SrGa2 (strontium digallide) [P6/mmm], +1.6% uniaxial strain along [1-100], other dimensions held by DFT-PBE → density of states within about 0.2 eV of the Fermi level 0.457 states/eV per atom, mean Fermi velocity 5.342 10⁵ m/s
Ba2Cu2PSb [P-6m2], +2% biaxial strain in the (0001) plane, other dimensions held by PET-OMat-S (machine-learned potential) → energy relative to the unstrained cell 8.038 meV/atom, mean in-plane stress, positive in tension 2.264 GPa
zinc blende mercuric selenide [F-43m], -0.75% biaxial strain in the (001) plane by r2SCAN+SOC → energy relative to the unstrained cell 0.362 meV/atom, mean in-plane stress, positive in tension -0.275 GPa
IrPtAl2 [P4/mmm] by WC → energy of formation -0.93 eV per atom
LaTiO2Se [P4/mmm], on the lattice of LaTiO2S by WC → computed band gap 0.00 eV
VSiC2 [P3m1], -0.8% biaxial strain in the (0001) plane by DFT-PBEsol → density of states within about 0.2 eV of the Fermi level 0.432 states/eV per atom, energy relative to the unstrained cell 1.918 meV/atom, mean in-plane stress, positive in tension -3.353 GPa
BaSi (barium monosilicide) [Cmcm], at 1.5 GPa by DFT-PBE (remark: doubtful) → mean Fermi velocity 2.992 10⁵ m/s
InAlPAs [P3m1], +1% biaxial strain in the (0001) plane by DFT-PBEsol → computed smallest direct gap 1.112 eV
Pt3S2Se4 [P-3m1] by LDA (VWN) (remark: doubtful) → density of states within about 0.2 eV of the Fermi level 0.208 states/eV per atom
Sc3InGa2N6 [C2/c] by WC (remark: doubtful) → hole mass (harmonic mean over directions) 0.455 m_e
alpha-Mg3Bi2 [P-3m1] by DFT (LDA) → elastic constant C44 16.84 GPa, Poisson's ratio (Hill average) 0.326, longitudinal speed of sound in a polycrystal 3.310 km/s, transverse speed of sound in a polycrystal 1.681 km/s, elastic Debye temperature 186.6 K [observed: longitudinal speed of sound 3.12 km/s (polycrystal, resonant ultrasound spectroscopy), transverse speed of sound 1.522 km/s (polycrystal, resonant ultrasound spectroscopy), Debye temperature 175 K (single crystal, calorimetric, T^3 term of low-temperature heat capacity)]
TiSiO4 (titanium orthosilicate) [Cmmm] by PW91 → hole mass (harmonic mean over directions) 1.903 m_e
ZnGeTe2 [R-3m] by DFT-PBE → volume 25.5 Å³ per atom
In3AlGa2P6 [P31m] by DFT (r2SCAN) → mean electron mass 0.16 electron masses
HfZr3Nb2N6 [P3m1] by DFT-PBEsol → energy of formation -1.67 eV per atom
InSc3N4 [P-6m2], +2.25% shear strain between [11-20] and [0001] by DFT-PBE → mean distance to the nearest neighbour 2.161 Å, shortest distance from N to its first shell of neighbours 2.161 Å, longest distance from N to its first shell of neighbours 2.407 Å